Computed values

compound, symmetry, case, theory, remark, calculated minimum direct energy gap [eV], expt.
AlB3N4, #25, under 0.5 GPa, GFN1-xTB (tight binding), -, 1.354, -
Ge2SSe, #11, -, TASK, -, 1.656, "Ge2SSe (alloy, Pnma): smallest direct gap 1.38 eV (polarised absorption and photoreflectance)"
CaSrHf2O6, #123, under 10 GPa, PBEsol, -, 3.976, -
InScAl4N6, #156, in the unit cell of InGaAl4N6, LDA, -, 1.765, -
GaAlAs2, #156, -, PBEsol, -, 0.521, -
Ag2AlGaS4, #82, -, LDA, -, 1.300, -
CdZnS2, #156, +2% isotropic strain within the (0001) plane, PBE+U, -, 1.517, -
TiSiC2, #156, -, PBEsol, -, 1.039, -
GaAl5N6, #155, -, HSE06@PBE, -, 3.987, -
InS, -, sheet, PBE, -, 1.792, -
Al5P4Sb, #82, -, PBEsol, -, 1.552, -
Hf3TiO8, #121, -, HSE06, -, 5.203, -
Sc4YInN6, #12, -, PBEsol, -, 1.431, -
t-ZrO2, -, "+1.6% uniaxial deformation along [100], cell otherwise fixed", GW (G0W0 from LDA), -, 5.731, "ZrO2 (tetragonal, P42/nmc): smallest direct gap 5.87 eV (film, nanostructure, 5 nm layers in Al2O3 nanolaminate, Al2O3 absorption subtracted, optical transmission and reflection)"
fergusonite LaNbO4, #15, +3% biaxial (001) strain at constant perpendicular cell length, optB88-vdW, -, 3.744, "unstrained LaNbO4 (monoclinic fergusonite, C2/c): band gap 4.35 eV (powder, UV-vis diffuse reflectance)"
BaPO3, #14, uniaxial [100] strain of +3%, PBEsol, -, 5.112, -
SnSi3C4, #215, uniaxial [111] strain of +0.8%, GFN1-xTB (tight binding), -, 2.088, -
BiSb3SeTe5, #8, -3% biaxial (001) strain at constant perpendicular cell length, PBEsol+D3(BJ), doubtful: the gap is so narrow that the bands may be crossed or inverted, 0.098, -
GeO2, #164, -, PBE+D3, -, 3.142, "GeO2 (rutile, P42/mnm): band gap 4.68 eV (10 K, optical absorption)"
Sc2AlBN4, Pm, -, PBE, -, 0.435, -
h-BN, P63/mmc, -, HSE06, -, 4.860, "BN (hexagonal (layered), P63/mmc): smallest direct gap 6.42 eV (film, 300 K, photocurrent excitation spectroscopy)"
ZrHfO4, #119, in the unit cell of ZrTiO4, PBEsol, -, 4.375, -
BaZnOSe, #6, -1.5% isotropic strain within the (001) plane, HSE03, -, 1.633, -
tetragonal LiInO2, -, +2.4% isotropic strain within the (001) plane, LDA, -, 2.370, -